| Crystal | Space group | Theory | Bulk modulus [GPa] | experiment |
|---|---|---|---|---|
| MgNi2Cu3 | R-3m | MACE-MPA-0 (machine-learned potential) | 121 | - |
| Sb2SeS3 | Cm | PET-OMat-S+D3(BJ) (machine-learned potential) | 35 | - |
| SrSiO3 | Pna21 | MACE-MPA-0 (machine-learned potential) | 65 | SrSiO3 (Pm-3m): bulk modulus 211 GPa (diamond-anvil cell P-V data) |
| InGa2TeSe2 | Cm | MACE-MPA-0+D3(BJ) (machine-learned potential) | 30 | - |